As2CaPd2 (space group #139) | DFT-PBEsol | atomic volume: 18.6 Å3/atom
CdCrNiO4 (space group Cmcm) | PBE+U | atomic volume: 13.0 Å3/atom
CN2NbTi2 (space group #71) | DFT-PBEsol | atomic volume: 9.9 Å3/atom
Ba3O9Sn2Zr (space group #164) | PW91 | atomic volume: 14.8 Å3/atom
BaOSeZn (space group #6), -1.5% biaxial strain parallel to (001) | DFT-PBE | atomic volume: 22.8 Å3/atom
AsCd2I (space group #160), at 2 gigapascals | DFT-PBE | atomic volume: 32.6 Å3/atom
FeCoPdCu (space group Pmmm), +1.5% biaxial strain in the (001) plane | EAM (force field) (remark: doubtful: it relaxed to a cell whose proportions differ from the given one's by over 8%) | atomic volume: 12.6 Å3/atom
O5VW (space group #107) | PET-OMat-S (machine-learned potential) | atomic volume: 17.5 Å3/atom
GaS2SeTi2 (space group #5) | DFT-PBE | atomic volume: 17.5 Å3/atom
Al4CuRh (space group #123) | DFT-PBEsol | atomic volume: 16.4 Å3/atom
Ba2O6PbZr (space group #225), +0.75% biaxial strain parallel to (111) | PET-OMat-S (machine-learned potential) | atomic volume: 15.9 Å3/atom
wurtzite magnesium telluride (space group #186), +1.2% biaxial strain parallel to (0001) | PET-MAD-S 1.6 (machine-learned potential) | atomic volume: 34.3 Å3/atom [expt.: unstrained MgTe (P63mc): volume 32.42 Å³/atom (diffraction)]
As2In6PSb3 (space group #8), +0.5% biaxial strain parallel to (100) | MACE-MPA-0 (machine-learned potential) | atomic volume: 27.1 Å3/atom
CoO2Zn (space group #156), P3m1 ordering, 50% unlike pairs | DFT-PBEsol | atomic volume: 11.6 Å3/atom
As2NbTa (space group #44) | optB88-vdW | atomic volume: 18.0 Å3/atom
Al4As3P (space group #160) | DFT-r2SCAN | atomic volume: 22.2 Å3/atom
Al2AsSb (space group #160), +0.75% biaxial strain parallel to (0001) | DFT (LDA) | atomic volume: 25.8 Å3/atom
RhCu2 (space group I4/mmm) | DFT (LDA) | atomic volume: 11.8 Å3/atom
Nd2O2Sb (space group #139), +2% biaxial strain parallel to (110) | PET-OMat-S (machine-learned potential) | atomic volume: 22.8 Å3/atom
2H-SSeW | PET-OMat-S+D3(BJ) (machine-learned potential) | atomic volume: 18.7 Å3/atom
MoS3SeW (space group #156), +1% biaxial strain parallel to (0001) | GFN1-xTB (tight binding) | atomic volume: 18.0 Å3/atom
Mo3S7TaTe (space group #8), -0.5% biaxial strain parallel to (100) | PBE+D3(BJ) | atomic volume: 18.3 Å3/atom
Nb3Si4Ta3 (space group #38), +0.8% biaxial strain parallel to (001) | PET-OMat-S (machine-learned potential) | atomic volume: 16.1 Å3/atom
molybdenum phosphide (space group #225) | DFT-PBE | atomic volume: 15.1 Å3/atom [expt.: MoP (P-6m2): volume 14.35 Å³/atom (diffraction)]
Ge5N8Si (space group #6), +1.6% [010] uniaxial strain | DFT-PBE | atomic volume: 12.4 Å3/atom
SnGeSi2O8 (space group P1), +2.4% biaxial strain in the (001) plane | rigid-ion Morse (force field) | atomic volume: 18.0 Å3/atom
SiO2 (space group P6222), -1% biaxial strain in the (11-20) plane | DFT-r2SCAN | atomic volume: 13.5 Å3/atom [expt.: unstrained SiO2 (P6222): volume 13.23 Å³/atom (diffraction)]
HfN3NbZr (space group #156) | DFT-r2SCAN | atomic volume: 11.5 Å3/atom
ReSe9TeW (space group #156) | PET-OMAD-S (machine-learned potential) | atomic volume: 25.6 Å3/atom
Cu2O6PtW (space group #148) | PET-OMat-S (machine-learned potential) | atomic volume: 11.0 Å3/atom
SiC (space group P63/mmc) | PET-OMAD-S+D3(BJ) (machine-learned potential) | atomic volume: 15.4 Å3/atom [expt.: SiC (R3m): volume 10.33 Å³/atom (diffraction)]
rhombohedral Bi2Se3 (space group R-3m), +2% biaxial strain in the (0001) plane | optB88-vdW | atomic volume: 30.9 Å3/atom [expt.: unstrained Bi2Se3 (R-3m): volume 28.38 Å³/atom (diffraction)]